## NaClO3 in P213
PBEsol results
formation energy from the elements: -0.76 eV/atom
observed: formation enthalpy = -365.8 kJ/mol, or -0.7583 eV/atom (cubic)

## delafossite AgInO2
r2SCAN+D4 results
formation energy from the elements: -1.27 eV/atom

## chalcopyrite AgGaSe2 in I-42d
PBE+D3 results
formation energy from the elements: -0.40 eV/atom
observed: formation enthalpy = -239.4 kJ/mol (298 K, EMF)

## orthorhombic LaFeO3 in Pnma
rev-vdW-DF2 results
formation energy from the elements: -2.59 eV/atom
observed: formation enthalpy = -1374 kJ/mol, or -2.848 eV/atom (298 K)

## AgIO3 in Pca21
revTPSS results
remark: it relaxed far from the starting structure
formation energy from the elements: -0.23 eV/atom
observed: formation enthalpy = -42.02 kcal/mol (298 K)

## Th3Si2 in P4/mbm, No. 127
OFR2 results
formation energy from the elements: -0.65 eV/atom
observed: formation enthalpy = -0.5796 eV/atom (298 K)

## vacancy-ordered double perovskite Rb2SnBr6
r²SCAN results
formation energy from the elements: -1.40 eV/atom

## sulvanite Cu3NbS4 in P-43m, No. 215
r²SCAN results
formation energy from the elements: -0.72 eV/atom

## crednerite (CuMnO2)
r²SCAN results
formation energy from the elements: -1.52 eV/atom

## bütschliite K2Ca(CO3)2
revTPSS results
formation energy from the elements: -2.01 eV/atom

## diaspore (AlO(OH))
SCAN results
formation energy from the elements: -2.54 eV/atom
observed: formation enthalpy = -238.6 kcal/mol, or -2.587 eV/atom (diaspore)

## rock-salt TiC
r2SCAN-L results
formation energy from the elements: -0.95 eV/atom
observed: formation enthalpy = -184.1 kJ/mol (298.15 K, oxygen bomb calorimetry)